Calculated properties

LiNbO3-type ZnSnO3 (space group R3c)
functional: r2SCANh
electronic contribution to the dielectric constant: 4.06
frequency of the softest optical mode at the Brillouin-zone center: 113 cm⁻¹
ω_max(Γ) with LO–TO splitting: 724 cm⁻¹

Ni₇Sr₉O₂₁ (space group R-3c)
functional: r2SCAN+U, Reuss's bound at 300 K
bulk modulus at 300 K (Reuss average, r2SCAN+U): 109.3 GPa

Y2Hf2N3 (space group C2/m)
functional: r2SCAN
formation energy per atom: -1.67 eV/atom

La₂Si₃O₉ (space group P6₃/m)
functional: a photodiode's simulation (drift-diffusion, with HSE06's gap and AMSET on r2SCAN's bands)
product of 3 dB bandwidth and QE: 0.00 GHz
QE at 248 nm: 0.00 %

Ru₃W (space group P6₃/mmc), (0001) surface plane
functional: r2SCAN
work function: 4.67 eV

LiGaO2 (space group Pna21)
functional: ensemble Monte Carlo (on r2SCAN's valleys corrected by HSE06)
relative decrease in electron velocity between the peak-velocity field and twice that field: 26 %
maximum of the electron velocity–field curve: 2.19 10⁷ cm/s
electric field to reach 90% of the maximum electron drift velocity: 550 kV/cm
Monte Carlo electron mobility along the field: 210 cm²/Vs
electron peak-velocity field: 750 kV/cm
average electron energy at 20 kV/cm: 0.042 eV

Zn₃Ni₂Zr (space group P6/mmm)
functional: r2SCAN+rVV10
volume per atom: 13.8 A^3/atom

antiperovskite SnCo₃C
functional: r2SCAN
maximum magnetic moment on an individual atom: 0.97 μ_B
magnetisation μ0M: 0.60 T
magnitude of the spin polarization at the Fermi level: 43 %
min(E_non-FM) − EFM: 46 meV per magnetic atom

Nb₃Bi₄LiO₁₄ (space group C2/c), (112) surface plane
functional: r2SCAN+rVV10
E_surf: 0.90 J/m^2

Ge3Te4 (space group Fd-3m)
functional: r2SCAN
crystallographic density Dx: 5.62 g/cc
decomposition energy ΔEd (compound minus competing phases): 117 meV/atom
cohesive energy per atom: 2.90 eV/atom
total DOS at the Fermi energy: 0.29 per eV per atom

ErRh2CuB (space group P4/mmm)
functional: r2SCAN
bulk modulus K: 178 GPa

La3CuSiSe7 (space group P63)
functional: r2SCAN+rVV10
formation energy per atom: -1.70 eV/atom

TiAsTe (space group Immm)
functional: r2SCAN
bulk modulus K: 87 GPa

Mn₇C₃ (space group Pnma)
functional: r2SCAN
volume per atom: 10.2 A^3/atom
lab value: volume = 9.47 Å³/atom (diffraction)

Cu₃Ra₂O₅ (space group Cmmm)
functional: HSE06
MFP below which phonons contribute 50% of κ_lat at 300 K (HSE06, BTE): 24.8 nm
4ph share of the total scattering rate of heat-carrying phonons at 300 K (HSE06 phonon BTE): 7.7 %

spinel Ga₂ZnO₄
functional: r2SCANh
remark: without LO-TO splitting
highest-frequency Γ mode without LO–TO splitting: 725 cm⁻¹
lab value: highest zone-centre phonon = 706 cm⁻¹ (powder, Raman)

Zn₃Fe₂ (space group I4/mmm)
functional: r2SCAN, for the best-conducting or the mean polarisation
remark: above a zero of ε1 at 4.85 eV that is too damped to count
lowest plasmon resonance energy (max-conductivity or avg. polarization): 14.38 eV

Ag₃Pt (space group Pm-3m), (111) surface plane
functional: r2SCAN
E_surf: 1.08 J/m^2

chalcopyrite BeSiAs₂
functional: r2SCAN
volume per atom: 19.0 A^3/atom

Cd₂HgS₃ (space group Cc), temperature: 300, bands: hse06, carriers: electrons, doping: 18
functional: strained cells' levels (r2SCAN, without spin-orbit coupling)
electron deformation potential: 4.1 eV

Rb2HgAsI6 (space group Fm-3m)
functional: r2SCAN+rVV10, from the Fermi surface
average plasma frequency: 2.77 eV

Al₄RhNi₃ (space group P4/mmm)
functional: r2SCAN
root-mean-square band velocity at EF: 6.58 10⁵ m/s
plasma frequency along the a axis: 5.85 eV
b-axis plasma frequency: 5.85 eV
plasma frequency for light polarized along c: 4.75 eV

SnZnSrSe₄ (space group Fdd2)
functional: HSE06
theoretical energy gap: 2.57 eV
lab value: SnZnSrSe4 (orthorhombic): band gap = 2.14 eV

NbTaB (space group Cmcm), (151) surface plane
functional: r2SCAN+rVV10
work function: 3.88 eV

Cd₃MgSe₄ (space group P-43m), (210) surface plane
functional: r2SCAN+rVV10
E_surf: 0.61 J/m^2

Zn₂TeS (space group R3m), (11-20) surface plane
functional: r2SCAN+rVV10
VBM depth below vacuum: 5.38 eV

Zn₂Ag₄Zr₃ (space group I4/mmm)
functional: r2SCAN, with independent particles
extinction coefficient k of the film at 365 nm: 2.31
Re(ñ) of the film at 365 nm: 2.21

AlLuO₃ (space group Pnma)
functional: HSE06
theoretical direct band gap: 7.74 eV
theoretical Eg^SOC: 7.70 eV
crystallographic density Dx: 8.36 g/cc
decomposition energy ΔEd (compound minus competing phases): 15 meV/atom
lab value: density = 8.3 g/cm³ (perovskite, single crystal, Ce-activated)

Ti6N5 (space group C2/m), (10-1) surface
functional: PBEsol
work function: 3.07 eV

Ag₂SrSiTe₄ (space group I222)
functional: HSE06
theoretical direct band gap: 0.15 eV

Sc₂ZnO₄ (space group Fd-3m)
functional: an optimally tuned hybrid with spin-orbit coupling
theoretical energy gap: 5.67 eV

CrFeTeO₆ (space group P4₂nm)
functional: r2SCAN+U
volume per atom: 10.6 A^3/atom